Calculated properties

- CoBe4Ga (#216): r²SCAN enthalpy of formation -0.19 eV per atom
- YRh2H6 (#12): r²SCAN bulk modulus B 121 GPa
- BiBr2Cl (#74): PBE enthalpy of formation -0.80 eV per atom
- sodium aluminum tetrafluoride (NaAlF4) (#63): r²SCAN volume 11.8 Å³/atom; vs lab value: volume 11.84 Å³/atom (diffraction)
- MgFe3O5 (Cmcm): r²SCAN+U volume 10.0 Å³/atom
- Ce3Ni2Sn7 (#65): r²SCAN volume 24.2 Å³/atom; vs lab value: volume 23.71 Å³/atom (diffraction)
- PbEuSe2 (#166): r²SCAN+rVV10 (remark: the magnetic order is undecided) magnetic moment 1.75 μB per atom
- CaLaNi2Sb2 (#194): r²SCAN magnetic moment 0.00 μB per atom
- hexagonal rubidium trichloromanganate: r²SCAN+U+rVV10 largest site-resolved magnetic moment 4.44 μB, magnetisation μ0M 0.00 T, energetic preference for ferromagnetism over the lowest-lying alternative ordering -38 meV per magnetic atom; vs lab value: RbMnCl3 (phase not stated): ordered moment 4.2 μB (for Mn, 4.2 K, from (102) magnetic line, neutron diffraction)
- cesium hexachlororhenate(IV) (Cs2ReCl6) (#225), spins: c: r²SCAN with spin-orbit coupling E_inv (r2SCAN, negative for inverted bands) 1.82 eV
- Hf2SnS6 (#164), nonmagnetic calculation: PBE volume 26.8 Å³/atom
- Li4Fe3O7 (C2/m): r²SCAN+U crystallographic density Dx 4.26 g/cm^3
- Hf2NiCu (#11), nonmagnetic calculation: PBE crystallographic density Dx 11.82 g/cm^3, crystal binding energy relative to isolated atoms 5.58 eV per atom, Fermi-level density of states 0.98 per eV per atom
- zirconium(I) iodide (ZrI) (#129): rev-vdW-DF2 computed band gap 0.00 eV
- Na4Fe5O10 (C2/m): r²SCAN+U crystallographic density Dx 4.19 g/cm^3, energy above the convex hull of competing phases 27 meV per atom
- lithium calcium orthosilicate (Li2CaSiO4) (#121): AFQMC on cohesion (with the RPA's size correction) auxiliary-field QMC cohesive energy E_coh 5.56 eV per atom, relative correlation contribution to the cohesive energy 30 %
- V5C3H2 (C2/m): r²SCAN enthalpy of formation -0.53 eV per atom
- LiCu3SeS (P21/m): r²SCAN magnetic moment 0.00 μB per atom
- Na3FeV2O8 (P-3): r²SCAN enthalpy of formation -2.29 eV per atom
- SrZnSbAs (#62): r²SCAN enthalpy of formation -0.78 eV per atom
- CeNi6Al3 (#191): PBE magnetic moment 0.00 μB per atom
- perovskite potassium trifluoronickelate: r²SCAN crystallographic density Dx 3.99 g/cm^3, energy above the convex hull of competing phases -32 meV per atom, crystal binding energy relative to isolated atoms 4.27 eV per atom; vs lab value: density 3.99 g/cm³ (perovskite)
- LaAsS (P4/nmm): r²SCAN magnetic moment 0.00 μB per atom
- CaEu4O5 (#87): r²SCAN volume 15.7 Å³/atom
- KLaF4 (P-6): HSE06 computed direct gap Eg^dir 9.29 eV
- NaCl-type caesium chloride: HSE06 computed direct gap Eg^dir 6.20 eV; vs lab value: CsCl (Pm-3m): band gap 8.3 eV
- Cs3RhTl4 (#123): r²SCAN crystallographic density Dx 5.78 g/cm^3, energy above the convex hull of competing phases 48 meV per atom, crystal binding energy relative to isolated atoms 2.12 eV per atom, Fermi-level density of states 0.66 per eV per atom
- La3ThO5N (#6): r²SCAN enthalpy of formation -3.39 eV per atom
- Sc3Zr15In2 (#6): r²SCAN largest site-resolved magnetic moment 0.38 μB, magnetisation μ0M 0.03 T, modulus of the electron spin polarization P(EF) 9 %, energetic preference for ferromagnetism over the lowest-lying alternative ordering 2 meV per magnetic atom
- RhTaO4 (#109): HSE06 computed band gap 2.74 eV
- PtSi2As2 (#4): DD-RSH-CAM with spin-orbit coupling computed band gap 0.78 eV
- Tl2CuBeCl6 (#11): r²SCAN+rVV10 volume 25.1 Å³/atom